Computed values

r2SCAN+rVV10 run on Cu3GeLa (space group Cmcm, orthorhombic) finished: volume per atom = 17 A^3/atom
r2SCAN+rVV10 run on CuGaTe4Zn2 (space group I-4, tetragonal) finished: volume per atom = 27 A^3/atom
r2SCAN+rVV10 run on Ag2O4Se (space group Fddd, orthorhombic) finished: volume per atom = 14 A^3/atom [experimental value: volume 14.60 Å³/atom (diffraction)]
r²SCAN run on Mn5Fe (space group Cmmm) finished: volume per atom = 13 A^3/atom
r²SCAN run on AlAsGa2Se3 (space group P1, triclinic) finished: volume per atom = 24 A^3/atom
r²SCAN run on Ni6ZnGa8 (space group Pm-3m) finished: volume per atom = 13 A^3/atom
r2SCAN+U run on Li4Mn3O16Ti5 (space group Cm, monoclinic) finished: volume per atom = 10 A^3/atom
r²SCAN run on NiSiSr2 (space group Cmcm, orthorhombic) finished: volume per atom = 25 A^3/atom
r²SCAN run on Ba2SrTi2O7 (space group I4/mmm) finished: volume per atom = 14 A^3/atom
HSE run on Co17Ge7O32 (space group P-43m, cubic) finished: volume per atom = 10 A^3/atom
r2SCAN+rVV10 run on FePd4 (space group I4/m, tetragonal) finished: volume per atom = 14 A^3/atom
r2SCAN+U run on AlTi2O5 (space group Cmcm) finished: volume per atom = 11 A^3/atom